Benchmark for YbCrSb3 (Pbcm)

Volume: calculated: DFT-r2SCAN 24.39 Å³/atom | experiment: 23.88 Å³/atom (295 K, diffraction)